Simulation summary

| crystal | space group | system | functional | remark | V/N [Å³ per atom] | experiment |
|---|---|---|---|---|---|---|
| CsTaOBrF₃ | P1 | - | rVV10 | - | 22.2 | - |
| aluminium niobate | Pnc2 | - | DFT-HSE06 | - | 10.0 | - |
| MoV₂TaC₄ | Pmm2 | - | DFT-HSE06 | - | 9.7 | - |
| Ni₂Ga₂Sn | P3̄m1 | - | r²SCAN-L | - | 15.4 | - |
| BaSnS₂ | P2₁/m | - | DFT-r2SCAN | - | 29.6 | BaSnS2 (P21/c): volume = 28.57 Å³/atom (diffraction) |
| CdLaAuGa | F4̄3m | - | MS-PBEl | - | 22.5 | - |
| V4WAl | P4/mmm | - | r²SCAN+SOC | - | 14.0 | - |
| cubic antiperovskite Mg₃NP | - | - | DFT-PBEsol | - | 14.3 | - |
| Ta6CN5 | P-31m | - | DFT-HSE06 | - | 10.5 | - |
| Ga₂Al₂As₃Sb | C2 | - | PET-OMAD-S+D3(BJ) (machine-learned potential) | - | 23.5 | - |
| K₄CdAs₂ | R3̄m | under an applied pressure of 4 GPa | PET-MAD-S 1.6 (machine-learned potential) | - | 32.2 | K4CdAs2 (R-3m) at ambient pressure: volume = 38.42 Å³/atom (diffraction) |
| diphosphorus trisulfide | R3̄m | - | MACE-MPA-0+D3(BJ) (machine-learned potential) | - | 18.7 | - |
| LaRhP | I4₁md | uniaxial strain ε = -2.4% along [110] | r²SCAN+rVV10 | - | 20.2 | - |
| HfZr2Co3Zn3In3 | Imm2 | - | DFT-HSE06 | - | 16.0 | - |
| CdHg₃SSe₃ | Pm | - | HISS | - | 27.8 | - |
| AuPt3 | I4/mmm | - | r²SCAN+D3(BJ) | - | 15.6 | - |
| In₂GaAsBi₂ | I4̄m2 | - | optB86b-vdW | - | 33.4 | - |
| MgRhCuGa | Pmmm | - | DFT-HSE06 | doubtful: it relaxed to a cell whose proportions differ from the given one's by over 8% | 14.0 | - |
| HfPtNiZn | F4̄3m | +2% biaxial strain parallel to (111) | DFT-HSE06 | - | 15.6 | - |
| Sb₂Se₂Te | R3m | uniaxial strain ε = +2.4% along [11̄00] | HSE06+D3(BJ) | - | 27.0 | unstrained Sb2Se2Te (R3m): volume = 28.79 Å³/atom (diffraction) |
| AgCd2InS4 | I-42m | -4.5% biaxial strain in the (001) plane | PET-OMat-S (machine-learned potential) | - | 24.9 | - |
| Ca₂La₄Pd₅Pt | I4/mmm | - | DFT-PBEsol | - | 22.9 | - |
| Hf₂C | R3̄m | - | DFT-PBEsol | doubtful: two programs disagree under PBEsol | 15.9 | - |
| BiInSb2S6 | Cm | at 4 GPa | vdW-DF3-opt1 | - | 22.1 | - |